crystal	symmetry	system	experiment	method	remark	result
HfSn2PtS8	#156	+3.6% biaxial strain in the (0001) plane	-	DFT (r2SCAN)	-	optical transition energy (median) 4.444 eV
YLiO2	#194	-	YLiO2 (P21/c): volume 12.87 Å³/atom (diffraction)	DFT (PBEsol)	-	mean atomic volume 14.8 Å³/atom
AgGaSe2	#84	-	-	DFT (PBEsol)	-	directionally averaged hole effective mass (harmonic mean) 0.656 m_0; optical transition energy (median) 5.159 eV
Y2CrAlO6	#123	-	-	DFT (r2SCAN)	not the ground state	magnetic moment 0.30 μB/atom
Ti4Co3IrAs4	#215	-	-	DFT (PBEsol)	-	photon energy at which the absorption coefficient reaches 10 μm⁻¹ 1.945 eV; reflectance R at λ = 589 nm 57.17 %; refractive index at a wavelength of 589 nm 6.872; refractive index at a wavelength of 193 nm 1.588; extinction coefficient κ (λ = 193 nm) 2.362
ordered CrTeBr0.5I0.5	#25	spins ferromagnetic	-	hybrid DFT (HSE06)	-	calculated bandgap energy 0.00 eV
MnPd2Al4	R-3m	-	-	BEEF-vdW	doubtful: it includes the strain energy of another functional's geometry	ΔE_f -0.54 eV/atom
Mn6Fe3Co2Ni	Cm	Cm order with 33% unlike pairs	-	HSEsol	doubtful: it includes the strain energy of another functional's geometry	relative energy vs. the Cm ordering with 67% heteroatomic pairs -0.405 meV atom⁻¹
C18H12N2O2	#5	at 6 GPa	-	PET-OMat-S+D3(BJ) (machine-learned potential)	without LO-TO splitting	maximum zone-center phonon frequency (no LO-TO splitting) 3227 cm-1
V3Cr2Al	#123	-	-	hybrid DFT (HSE06)	-	ΔE_f 0.14 eV/atom
Au5Li	P-62m	-	-	DFT (PBEsol)	-	crystallographic density D_x 16.70 g cm⁻³; mean distance to the closest neighbouring atom 2.829 Å; cell length a 4.919 Å; c 4.705 Å; Li-site bond length averaged over the 12 nearest neighbours 2.850 Å
C14H10N4S4	#12	-2.4% uniaxial strain along [001]	-	HSE06+D3(BJ)	-	calculated bandgap energy 0.00 eV
NbWS4	#10	-	-	r²SCAN+D3(BJ)	-	calculated bandgap energy 0.00 eV
LaZr	Pm-3m	-	-	vdW-DF3-opt2	-	ΔE_f 0.27 eV/atom
KTaO3	Cmmm	-	KTaO3 (Pm-3m): volume 12.69 Å³/atom (298 K, diffraction)	hybrid DFT (HSE06)	-	mean atomic volume 13.4 Å³/atom
ordered Hg0.5Zn0.5Se0.25Te0.75	#115	-	-	AK13	-	photon energy at which the absorption coefficient reaches 10 μm⁻¹ 1.711 eV; reflectance R at λ = 589 nm 29.42 %; refractive index at a wavelength of 589 nm 3.180; extinction coefficient κ (λ = 589 nm) 0.741; refractive index at a wavelength of 193 nm 2.201; extinction coefficient κ (λ = 193 nm) 1.804